{"formula": "Y3Cu2B2N3", "sg": "I4/mmm, No. 139", "xc": "r2SCAN meta-GGA", "cell volume per atom [Å^3/atom]": 12.4}
{"formula": "Tl2CuAuSe4", "sg": "I-4, No. 82", "xc": "r2SCAN+rVV10", "cell volume per atom [Å^3/atom]": 26.8}
{"formula": "TlAgTiBr6", "sg": "P312, No. 149", "xc": "r2SCAN+rVV10", "cell volume per atom [Å^3/atom]": 31.7}
{"formula": "GdNiAl", "sg": "P-62m", "xc": "r2SCAN meta-GGA", "cell volume per atom [Å^3/atom]": 18.3}
{"formula": "Ti6P2N", "sg": "C2/m, No. 12", "xc": "r2SCAN meta-GGA", "cell volume per atom [Å^3/atom]": 13.8}
{"formula": "GaNb2Te4", "sg": "C2/m, No. 12", "xc": "r2SCAN+rVV10", "cell volume per atom [Å^3/atom]": 26.2}
{"formula": "Cs2LiCl3", "sg": "C2/c", "xc": "r2SCAN+rVV10", "cell volume per atom [Å^3/atom]": 32.5}
{"formula": "MoNi4Rh", "sg": "F-43m", "xc": "r2SCAN meta-GGA", "cell volume per atom [Å^3/atom]": 11.7}
{"formula": "Mg3Sn2", "sg": "R-3c, No. 167", "xc": "r2SCAN meta-GGA", "cell volume per atom [Å^3/atom]": 25.1}
{"formula": "Ti3MoC4", "sg": "I4/mmm, No. 139", "xc": "r2SCAN meta-GGA", "cell volume per atom [Å^3/atom]": 10.1}
{"formula": "RbInSn", "sg": "P4/nmm, No. 129", "xc": "r2SCAN meta-GGA", "cell volume per atom [Å^3/atom]": 36.1}
{"formula": "Gd3AmS6", "sg": "P21/m", "xc": "r2SCAN meta-GGA", "cell volume per atom [Å^3/atom]": 24.2}
{"formula": "AgF", "sg": "P63/mmc", "experimental value": "AgF (Fm-3m): volume = 14.89 Å³/atom (diffraction)", "xc": "r2SCAN meta-GGA", "cell volume per atom [Å^3/atom]": 17.8}
{"formula": "Cu2CoGeSe4", "sg": "I-42m", "xc": "r2SCAN meta-GGA", "cell volume per atom [Å^3/atom]": 21.4}
{"formula": "NbVPt14", "sg": "P4/mmm", "xc": "r2SCAN meta-GGA", "cell volume per atom [Å^3/atom]": 15.2}
{"formula": "Ba4B8TeO19", "sg": "Cc, No. 9", "xc": "r2SCAN meta-GGA", "cell volume per atom [Å^3/atom]": 11.4}
{"formula": "MgHf3Zr2N6", "sg": "C2/m, No. 12", "xc": "r2SCAN meta-GGA", "cell volume per atom [Å^3/atom]": 11.6}
{"formula": "Rb2ZrTeS2", "sg": "Cmcm, No. 63", "xc": "r2SCAN+rVV10", "cell volume per atom [Å^3/atom]": 32.8}
{"formula": "ordered Zr0.5Ti0.5O2", "sg": "P1, No. 1", "xc": "r2SCAN meta-GGA", "cell volume per atom [Å^3/atom]": 11.0}
{"formula": "Y2BiSb", "sg": "I41/amd, No. 141", "xc": "r2SCAN+rVV10", "cell volume per atom [Å^3/atom]": 30.4}
{"formula": "Y3Ag2Ga", "sg": "P-3m1, No. 164", "xc": "r2SCAN meta-GGA", "cell volume per atom [Å^3/atom]": 23.6}
{"formula": "Nb2RhIrGe2", "sg": "Pm", "xc": "r2SCAN meta-GGA", "cell volume per atom [Å^3/atom]": 17.7}
{"formula": "AgBrCl2", "sg": "R-3m", "xc": "r2SCAN+rVV10", "cell volume per atom [Å^3/atom]": 26.6}
{"formula": "ordered Sr0.5Ca0.5Sn2", "sg": "F-43m, No. 216", "xc": "r2SCAN meta-GGA", "cell volume per atom [Å^3/atom]": 29.5}
{"formula": "Sc2NbCrC3", "sg": "Cmcm", "xc": "r2SCAN meta-GGA", "cell volume per atom [Å^3/atom]": 12.7}
{"formula": "La2OSBr2", "sg": "Pmc21", "xc": "r2SCAN+rVV10", "cell volume per atom [Å^3/atom]": 26.3}
{"formula": "ZrRh4Zn2In", "sg": "P4/mmm, No. 123", "xc": "r2SCAN meta-GGA", "cell volume per atom [Å^3/atom]": 15.1}
{"formula": "Sr2Ir3CuSb4", "sg": "P-4m2, No. 115", "xc": "r2SCAN meta-GGA", "cell volume per atom [Å^3/atom]": 22.3}
{"formula": "NiCo3O8", "sg": "C2/m, No. 12", "xc": "r2SCAN+U", "cell volume per atom [Å^3/atom]": 10.2}
{"formula": "In2Sn2Te5", "sg": "C2/m, No. 12", "xc": "r2SCAN+rVV10", "cell volume per atom [Å^3/atom]": 35.9}
{"formula": "Ba2CdO2Br2", "sg": "C2/m", "xc": "r2SCAN+rVV10", "cell volume per atom [Å^3/atom]": 25.4}
{"formula": "HfCoRuSn", "sg": "F-43m, No. 216", "xc": "r2SCAN meta-GGA", "cell volume per atom [Å^3/atom]": 16.0}